crystal	symmetry	system	theory	result	measured
IrSb3	Im-3	-	DFT-r2SCAN	lattice constant a 9.327 Å; density 9.128 g/cm³; mean distance to the nearest neighbour 2.636 Å; shortest distance from Ir to its first shell of neighbours 2.636 Å; longest distance from Ir to its first shell of neighbours 2.636 Å	a = 9.253 Å, density 9.32 g/cm³ (300 K)
AgBa4C2NaO10	No. 121	at p = 12 GPa	DFT-r2SCAN	lattice constant a 5.728 Å; lattice constant c 14.62 Å; density 5.984 g/cm³; mean distance to the nearest neighbour 1.815 Å; mean distance from the Ag site to its 4 nearest neighbours 1.938 Å	-
CoRe2Sn3	No. 65	-	DFT-r2SCAN	lattice constant a 5.284 Å; lattice constant b 9.738 Å; lattice constant c 4.478 Å; density 11.35 g/cm³; mean distance to the nearest neighbour 2.659 Å; mean distance from Co to its 10 nearest neighbours 2.713 Å	-
In3Al2AsSb4	R3m	-	DFT-r2SCAN	lattice constant a 4.465 Å; lattice constant c 54.62 Å; density 5.072 g/cm³; mean distance to the nearest neighbour 2.672 Å	-
GeSbTe3	No. 11	at p = 0.5 GPa	r2SCAN+rVV10	lattice constant a 7.040 Å; lattice constant b 4.101 Å; lattice constant c 10.34 Å; density 6.422 g/cm³; mean distance to the nearest neighbour 2.871 Å; shortest distance from Te to its first shell of neighbours 2.759 Å	-
super-Cmcm InSb	-	+1.2% strain applied along the [100] axis	DFT-PBEsol	lattice constant a 6.093 Å; lattice constant b 6.224 Å; lattice constant c 17.27 Å; density 7.199 g/cm³; mean distance to the nearest neighbour 2.996 Å; shortest distance from In to its first shell of neighbours 3.013 Å	unstrained InSb (F-43m): density 5.775 g/cm³ (298 K)
MgHgS2	R-3m	+1% biaxial strain in the (0001) plane	DFT-r2SCAN	lattice constant a 3.982 Å; lattice constant c 21.45 Å; density 4.888 g/cm³; mean distance to the nearest neighbour 2.392 Å; shortest distance from Mg to its first shell of neighbours 2.622 Å; longest distance from Mg to its first shell of neighbours 2.622 Å	-
η-AuSn4	No. 68	(010) biaxial strain, ε = -0.8%	DFT-r2SCAN	lattice constant a 6.438 Å; lattice constant b 12.13 Å; lattice constant c 6.481 Å; density 8.818 g/cm³; mean distance to the nearest neighbour 2.883 Å; shortest distance from Sn to its first shell of neighbours 2.883 Å	AuSn4 (Ccce): a = 6.547, b = 11.757, c = 6.496 Å (X-ray diffraction, on the paper's own axes); unstrained AuSn4 (η, PtSn4 type, Aea2): density 9.2 g/cm³
ordered In0.75Ga0.25P	No. 160	-	DFT-r2SCAN	lattice constant a 4.097 Å; lattice constant c 40.26 Å; density 4.581 g/cm³; mean distance to the nearest neighbour 2.480 Å	-
Cs3RbLi2P2	Pm	-3% uniaxial strain along [100]	DFT-r2SCAN	lattice constant a 6.369 Å; lattice constant b 6.297 Å; lattice constant c 7.193 Å; density 3.383 g/cm³; mean distance to the nearest neighbour 3.015 Å; shortest distance from Cs to its first shell of neighbours 3.616 Å	-
AlB2GaP4	No. 6	(100) biaxial strain, ε = -1.6%	DFT-HSE06	lattice constant a 6.112 Å; lattice constant b 3.464 Å; lattice constant c 6.153 Å; density 3.252 g/cm³; mean distance to the nearest neighbour 2.056 Å; shortest distance from P to its first shell of neighbours 1.947 Å	-
PbGe3C2	P3m1	at 5 GPa	DFT-r2SCAN	lattice constant a 3.608 Å; lattice constant c 9.043 Å; density 7.314 g/cm³; mean distance to the nearest neighbour 2.035 Å; mean distance from the Pb site to its 3 nearest neighbours 2.256 Å	-